Compound	Space group	System	expt.	Method	Remark	Result
černýite (Cu2CdSnS4)	-	+2.4% uniaxial strain along [001], other dimensions held	-	DFT-r2SCAN	-	minimum optical phonon frequency ω_min at the Γ point (imaginary modes negative) 63.21 1/cm
MgHfZrZn	P4mm	-	-	DFT-PBEsol	without LO-TO splitting	maximum zone-center phonon frequency (no LO-TO splitting) 234 1/cm
Mg2SeTe	I-42d	-	-	PBE0-1/3+SOC	-	computed bandgap 4.20 eV
HfTiNi2W2	Imm2	-	-	HSE03	-	N(E) within ~0.2 eV of E_F 0.683 states/eV per atom
RuCd2	I4/mcm	on the lattice of RuSn2	-	PET-OMat-S (machine-learned potential)	-	maximum zone-centre vibrational frequency of the computational cell 248.2 1/cm
CoPdCu2N	P4/mmm	-4.5% biaxial strain in the (001) plane	-	PET-OMat-S (machine-learned potential)	-	volume per atom 10.9 Å³/atom
Sc3Zr	P4/mmm	-	-	DFT-r2SCAN	-	elastic stiffness coefficient c13 51.80 GPa; elastic stiffness coefficient c33 81.62 GPa; elastic stiffness coefficient c44 44.15 GPa; Poisson's ratio from the Hill-averaged bulk and shear moduli 0.306; aggregate compressional wave velocity V_P 5.017 km s⁻¹; speed of sound (shear waves, polycrystal) 2.653 km s⁻¹
In2PAs	P3m1	-	-	DFT-r2SCAN	-	minimum optical phonon frequency ω_min at the Γ point (imaginary modes negative) 38.41 1/cm
La2YTi	Pmmm	-	-	DFT-r2SCAN	-	enthalpy of formation 0.23 eV/atom
YZr3	P4/mmm	-	-	DFT-r2SCAN	-	N(E) within ~0.2 eV of E_F 1.311 states/eV per atom; average Fermi velocity 2.808 10⁵ m/s; Drude plasma energy ħω_p averaged over directions 3.798 eV; intraband plasma energy for polarisation parallel to the basal plane 3.794 eV; c-axis Drude plasma frequency 3.806 eV; mean ρ_0 × λ over crystal directions 12.95 10⁻¹⁶ Ω m²
ScSbNi2O6	R3	-1% biaxial strain in the (11-20) plane	unstrained ScSbNi2O6 (R3): a = 5.169, c = 14.014 Å (powder, 300 K, synchrotron X-ray diffraction)	DFT-HSE06	not the ground state	lattice constant a 5.139 Å; c lattice constant 13.89 Å; theoretical density 5.904 g/cm^3; mean NN distance 1.995 Å; distance from nickel to the closest atom in its first coordination shell 2.025 Å; distance from nickel to the furthest atom in its first coordination sphere 2.146 Å
BaSbAs	Amm2	at 4.5 GPa	-	HSEsol	-	volume per atom 28.4 Å³/atom
Au2Ag2SnSb	I4mm	on the lattice of Au2Cu2SnSb	-	SevenNet-l3i5 (machine-learned potential)	without LO-TO splitting	maximum zone-center phonon frequency (no LO-TO splitting) 198 1/cm
Ta3Ti2W	Cmmm	-	-	r2SCAN+SOC	-	volume per atom 17.3 Å³/atom
CdI2-type HfS2	-	+2% uniaxial strain along [1-100]	-	MACE-MPA-0+D3(BJ) (machine-learned potential)	-	ΔE vs. the undeformed cell 3.785 meV per atom; uniaxial tensile stress (negative in compression) 2.786 GPa
ScNi4Al	Cmmm	-	-	DFT-r2SCAN	without LO-TO splitting	maximum zone-center phonon frequency (no LO-TO splitting) 452 1/cm
PbO	P6_3/mmc	-	PbO (P4/nmm): volume = 19.64 Å³/atom (2 K, diffraction)	DFT-HSE06	-	volume per atom 17.4 Å³/atom
Cd3STe2	Cm	-	-	DFT-r2SCAN	-	volume per atom 31.8 Å³/atom
rock salt LaSe	-	-	-	HSEsol	-	N(E) within ~0.4 eV of E_F 0.402 states/eV per atom
ZnCN2	R-3m	-	-	vdW-DF-cx	-	minimum optical phonon frequency ω_min at the Γ point (imaginary modes negative) 199.9 1/cm
ZrSi2O6	Cm	on the lattice of ZrTi2O6	-	HSE06+BSE	-	E_B of the lowest-lying direct exciton 0.661 eV; optical gap (lowest bright exciton) 4.156 eV; 589 nm refractive index with excitonic contributions included 2.119
Zr2WAu	Fm-3m	-	-	DFT-HSE06	-	bulk modulus B 164 GPa
ZrTa2Mo	P4/mmm	-	-	DFT (LDA)	-	volume per atom 17.5 Å³/atom
BaSr3Zn2	P4mm	-	-	WC	-	N(E) within ~0.2 eV of E_F 0.846 states/eV per atom